Calculated properties

1. GeZr2O6 [Cm, monoclinic]: DFT-r2SCAN lowest zone-center optical phonon frequency (negative if imaginary) 112.1 cm^-1, mean clamped-ion dielectric constant 4.303, zero-frequency electronic refractive index (directional average) 2.074
2. Y2TiNbSi2 [P-4m2]: PET-OMat-S (machine-learned potential) bulk elastic modulus 89 GPa
3. AlB2-type MgB2 [P6/mmm]: r²SCAN+SOC E_f -0.18 eV per atom [experimental value: formation enthalpy = -51.5 kJ/mol (calorimetry)]
4. ordered Sn0.25Si0.75O2 [Immm, orthorhombic], on the lattice of SnGe3O8: HSE06+BSE n_BSE(589 nm) 1.958
5. Rh2IrAl3 [P4/mmm]: DFT-PBEsol single-crystal elastic constant C33 347.4 GPa, single-crystal elastic constant C44 124.9 GPa, Drude ħω_p (rms average over x, y and z) 4.382 eV, ab-plane unscreened plasma frequency 4.404 eV, Drude ħω_p (c-axis component) 4.337 eV, directionally averaged resistivity–mean free path product 20.32 10⁻¹⁶ Ω m²
6. Zr3SeS [Cmcm]: PET-OMat-S (machine-learned potential) E_f -1.12 eV per atom
7. ordered Mg0.75Hg0.25Te [P-43m, cubic], at 6 GPa: DFT-r2SCAN lattice constant a 6.233 Å, density ρ 5.376 g cm⁻³, average nearest-neighbor distance ⟨dNN⟩ 2.690 Å, minimum distance from Mg to its nearest neighbors 2.680 Å, longest Mg–X distance (X = first-shell neighbor) 2.680 Å, relative volume variation -11.37 %
8. CrCu2Pd [P4/mmm]: DFT-r2SCAN density ρ 8.938 g cm⁻³, average nearest-neighbor distance ⟨dNN⟩ 2.656 Å, lattice constant a 3.760 Å, unit-cell edge length c 3.752 Å, mean distance between the copper site and the 12 closest atoms 2.657 Å